DFT results

Ru2AgNi3 [Pm, monoclinic] | PBEsol | volume 12.6 A^3/atom
LaNiGeN [P4/nmm], (100) surface, 5.7 Å film | r2SCAN+rVV10 | surface energy 1.68 J/m²
Zr2Ti3Ni2 [C2/m, monoclinic] | vdW-DF3-opt2 | electronic DOS in a window of about ±0.2 eV centered on the Fermi energy 1.240 states/eV per atom
Ti3InN (100) surface [C2/m, monoclinic], 13.3 Å thick | r2SCAN+SOC | electronic DOS in a window of about ±0.2 eV centered on the Fermi energy 0.790 states/eV per atom
Ir2CoZn [R3m, rhombohedral] | PBEsol | net spin moment 0.53 μB/atom
CuGaBr4 [I-4, tetragonal], neutral Br vacancy, 30-site supercell | r2SCAN | total spin magnetic moment of the cell 1 Bohr magnetons | maximum spin magnetic moment on a single atom 0.273 Bohr magnetons
Mn4Al3, (001) film, about 10 Å thick ({100} on the underlying cubic axes), with In for the outermost Al | LDA | net spin moment 0.00 μB/atom
SnGe2STe2 [Pm], neutral H interstitial, 24-atom cell, from the pure elements | revTPSS (remark: doubtful: it includes the strain energy of another functional's geometry) | formation energy 1.19 eV
Nb3Si2 (100) surface [P4/mbm, tetragonal], 16.8 Å thick | PBEsol | electronic DOS in a window of about ±0.2 eV centered on the Fermi energy 0.660 states/eV per atom
Ga8N3As4Sb [P3m1], Si substituting for As (site 2 of 4), 25% Si | SCAN | electronic DOS in a window of about ±0.4 eV centered on the Fermi energy 0.149 states/eV per atom
K3Nb2BiO9 [P-3m1, trigonal], neutral Nb vacancy, 30-site supercell | r2SCAN (remark: doubtful: two programs disagree under PBEsol) | maximum spin magnetic moment on a single atom 0.892 Bohr magnetons
Y6AsSe5 [C2/m], (010) surface, 18.1 Å film | r2SCAN+SOC | vacuum work function 2.64 eV
V2RhC (11-20) surface [P63/mmc, hexagonal], 5.7 Å thick | LDA | vacuum work function 4.20 eV
GaP [P42/mnm], (001) surface, 7.7 Å film | HSE12 | theoretical bandgap energy 2.49 eV; vs experiment: bulk GaP (F-43m): band gap = 2.26 eV (300 K)
cubic cesium manganese trichloride, Fe dopant on a Mn site, on 1 of 8 sublattice sites | PBEsol (remark: doubtful: the run may have ended in a false, metastable or unconverged electronic or spin state) | substitution energy E_sub 1.36 eV
InGa2AlP2As2 [Fmm2, orthorhombic] | SevenNet-0 (machine-learned potential) | volume 23.4 A^3/atom
Ba2HgO2Br2 [C2/m, monoclinic] | MACE-MPA-0+D3(BJ) (machine-learned potential) | volume 26.5 A^3/atom
Mn2ZnGa [Fm-3m], (110) surface, 6.2 Å film | PET-OMat-S (machine-learned potential) | surface energy 1.32 J/m²
BaCo2Ga5 (010) surface [Immm, orthorhombic], 10.3 Å thick | HSE06 | vacuum work function 3.67 eV
NiSeO4 [Cmcm], S substituting for Se, 1 in 6 | PBEsol | total spin magnetic moment of the cell 12 Bohr magnetons | maximum spin magnetic moment on a single atom 1.581 Bohr magnetons
beta-digallium triselenide | r2SCAN | heat of formation -0.70 eV/atom; vs experiment: Ga2Se3 (cubic, F-43m): formation enthalpy = -408.8 kJ/mol (298 K)
SiC (carborundum) [Cm, monoclinic], (010)-oriented surface, 7.4 Å thick | LDA | vacuum work function 5.15 eV; vs experiment: SiC (phase not stated): work function = 3.5 eV (apparent (Richardson) work function, thermionic emission)
Ni2Sn3 (0001) surface [R-3c, rhombohedral], 10.9 Å thick | r2SCAN | theoretical bandgap energy 0.00 eV
MgZr3Ti2 [P4/mmm, tetragonal] | HSE06 | electronic DOS in a window of about ±0.4 eV centered on the Fermi energy 0.777 states/eV per atom
ZrVSb [I4/mmm], (100) surface, 8.0 Å film | PBEsol | theoretical bandgap energy 0.00 eV
IrB (iridium monoboride), (11-20)-cut slab, around 14 angstroms thick, outermost iridium swapped out for ruthenium | HSE06 | theoretical bandgap energy 0.00 eV
Ca3RhIn3Ge2 (10-10) surface [P-62m, hexagonal], 6.3 Å thick | HSE06 | vacuum work function 3.53 eV
In2O3 (indium sesquioxide) [R-3, rhombohedral], (11-20)-oriented surface, 5.5 Å thick | r2SCAN+D3(BJ)-ATM | ionization energy 6.78 eV; vs experiment: In2O3 (Ia-3): ionisation energy = 8.15 eV
Zr3Nb2Sn3 [P63/mcm, hexagonal], neutral Sn vacancy, 32-atom host supercell, chemical potentials taken from the elemental phases | MACE-MPA-0 (machine-learned potential) | formation energy 3.44 eV
YbGa2Al2 [I4/mmm], (100) surface, 4.1 Å film | HSE06 (remark: doubtful) | electronic DOS in a window of about ±0.2 eV centered on the Fermi energy 0.423 states/eV per atom
Ca5TaN4F2 [Amm2, orthorhombic], neutral Ca vacancy (4-fold site), 36-atom host supercell, chemical potentials taken from the elemental phases | HSE06 (remark: doubtful: it includes the strain energy of another functional's geometry) | formation energy 0.43 eV
CaLaAlS4 [P21/m, monoclinic] | LAK | theoretical bandgap energy 2.32 eV